Calculations on monoclinic CrAgS2 (C2/m) (ε_biax = +1.2% in the (001) plane) with MACE-MPA-0 (machine-learned potential) (remark: doubtful) yield an energy relative to the unstrained cell of 3.262 meV/atom and a mean in-plane stress, positive in tension of 1.478 GPa.

Calculations on tetragonal HfAl2CaO6 (P4/mmm) with PBE yield a formation energy of -2.9 eV/atom.

Calculations on fluorite RuO2 with PBE yield a volume of 9 Å³/atom. In the lab, RuO2 (P42/mnm) shows a volume of 10.45 Å³/atom (diffraction).

With PBEsol, we obtain for TiVO4 (Pmn21) (+1.5% biaxial strain in the (001) plane) a longest distance from Ti to its first shell of neighbours of 2.044 Å and a strain normal to the (001) plane of -1.864 %.

With PBE, we obtain for L11 NiCu (R-3m) a mean Fermi velocity of 3.655 10⁵ m/s.

Calculations on SiGe (Pmna) with Tersoff (force field) yield a bulk modulus of 86 GPa.

Calculations on tetragonal SnMnAg2S4 (I-42m) (ε_biax = -1% in the (001) plane) with PBEsol (remark: doubtful) yield a density of states within about 0.2 eV of the Fermi level of 0.091 states/eV per atom and a spin polarisation near the Fermi level of 22.29 %.

With rVV10, we obtain for monoclinic SiPS3 (Pc) a volume of 23 Å³/atom.

Calculations on tetragonal Al7NiPt2Ru4 (P4mm) with TPSS yield a density of states within about 0.4 eV of the Fermi level of 0.439 states/eV per atom.

With r2SCAN+rVV10, we obtain for tetragonal Co2RuTa (P4/mmm) a volume of 13 Å³/atom.

Calculations on rhombohedral AgNi (R-3m) (uniaxial [0001] strain of +1%) with PBEsol (remark: without LO-TO splitting) yield a highest zone-center phonon of 241 cm-1.

Calculations on monoclinic In4NPAs2 (Pm) (uniaxial [010] strain of -2.4%) with GFN1-xTB (tight binding) yield an energy relative to the unstrained cell of 2.778 meV/atom and a uniaxial stress, positive in tension of -1.541 GPa.